DFT results

| formula | space group | case | theory | remark | total magnetic moment per atom [μB per atom] | measured |
|---|---|---|---|---|---|---|
| CaCu5-type lanthanum pentanickel | - | under biaxial strain of +1% in the (0001) plane | DFT-PBE | - | 0.15 | - |
| Ti2Zn3Sb4 | P-43m, cubic | at 1 gigapascals | DFT (LDA) | - | 0.19 | - |
| cesium nickel trichloride | P6_3/mmc, hexagonal | - | vdW-DF-cx | - | 0.40 | - |
| HfVS4 | C2/m, monoclinic | ferromagnetically ordered | HSEsol | - | 0.17 | - |
| Li4RuIrO6 | C2, monoclinic | - | hybrid DFT (HSE06) | - | 0.25 | - |
| Mn3Co3Ni2N2 | Pmmm, orthorhombic | - | DFT-PBEsol | - | 1.16 | - |
| nickel(II) oxide | P6_3mc, hexagonal | keeping the ZnO lattice | DFT (r2SCAN) | - | 1.00 | - |
| Mg2EuCo9 | P63/mmc | - | PBE+U | - | 0.55 | - |
| CoFe | I4_1/amd, tetragonal | - | DFT (r2SCAN) | - | 2.22 | CoFe (CsCl type (B2), Pm-3m): saturation moment per atom = 2.35 μB (atomically ordered) |
| Mn3Fe3Sn2 | P-6m2, hexagonal | under biaxial strain of +1% in the (0001) plane | DFT-PBEsol | - | 1.39 | - |
| L11 NiCu | - | under biaxial strain of -1.2% in the (0001) plane | DFT-PBEsol | doubtful | 0.08 | - |
| manganese gallium nitride | Pm-3m, cubic | - | RPBE | - | 0.66 | - |
| Ru7Co | Pmmm, orthorhombic | (001) biaxial strain, ε∥ = +2.4%, ε⊥ = 0 | DFT-PBE | - | 0.18 | - |
| LiBiCr4O8 | Imm2, orthorhombic | - | hybrid DFT (HSE06) | - | 0.00 | - |
| Heusler MnCo2Ga | - | - | DFT (LDA) | - | 1.04 | saturation moment per atom = 1.035 μB (5 K, magnetometry) |
| FeNi3B4 | Cm, monoclinic | under +1.5% shear between [010] and [001] | DFT-PBEsol | - | 0.05 | - |
| Fe9CoPd2 | P4/mmm | +1.5% biaxial strain in the (001) plane | DFT-PBEsol | - | 2.21 | - |
| Co2Ni3Cu2 | R3m, rhombohedral | under biaxial strain of -3% in the (0001) plane | AM05 | - | 0.69 | - |
| HFeSe2 | Pnnm | +2% biaxial strain in the (001) plane | DFT-PBE | - | 0.26 | - |
| CoRh2O4 | Fd-3m | +2% biaxial strain in the (001) plane | PBEsol+U | - | 0.00 | - |
| GdCuSn | P6_3mc, hexagonal | +2% uniaxial strain parallel to [1-100] | revTPSS | - | 2.36 | - |
| CuCo2Ni | R-3m, rhombohedral | - | revPBE | - | 1.00 | - |
| K2NiInF7 | Ima2, orthorhombic | - | PBE+U | - | 0.00 | - |
| Mg2Mn3AlS8 | R-3m, rhombohedral | - | vdW-DF-cx | - | 0.45 | - |